| Compound | Space group | System | Method | Remark | Result | expt. |
|---|---|---|---|---|---|---|
| TiHf2TaSe8 | P2/m, #10 | - | LDA | - | volume 21.8 Å³ per atom | - |
| calcium silicon nitride | I-42d, #122 | (110) face, film thickness 3.7 Å | PBEsol | - | electron affinity 2.09 eV | - |
| Y2ZnO4 | C2/m | Hf substituting for Y (site 2 of 2), 1 in 8 | r2SCAN+D3(BJ)-ATM | doubtful: it includes the strain energy of another functional's geometry | substitutional energy 0.85 eV | - |
| indium(III) bromide | C2/m, #12 | 2D slab, 2L | PBEsol+D3 | - | electron affinity 4.43 eV | - |
| MgZn5S5Te | P3m1 | neutral Zn interstitial, 48-atom cell, from the pure elements | PBEsol | - | formation enthalpy 1.78 eV | - |
| Ti3MoIr | Cmcm, #63 | - | PBEsol | - | minimum optical phonon frequency ω_min at the Γ point (imaginary modes negative) 101.2 cm⁻¹ | - |
| Ga2BAs3 | I-4m2, #119 | (100) face, film thickness 3.8 Å | r2SCAN+D3(BJ) | - | electron affinity 3.71 eV | - |
| B11 TiAg | - | (101) face, film thickness 13.5 Å | HISS | - | calculated electronic band gap 0.00 eV | - |
| Y6AsBi3Sb2 | C2, #5 | - | LDA | - | density of electronic states g(E) within roughly 0.4 eV on either side of the Fermi level 0.180 states/eV per atom | - |
| AgCu4Al3 | P3m1 | (11-20) surface, 5.5 Å film | r²SCAN | - | surface energy per unit area 1.18 J m⁻² | - |
| KRhSe2 | P-3m1 | (10-10) surface, 6.6 Å film | r²SCAN | - | electron affinity 4.15 eV | - |
| Cs2CrF6 | Fm-3m, #225 | - | r²SCAN | - | a 8.943 Å; density 4.009 g/cm3 | a = 9.022 Å (diffraction) |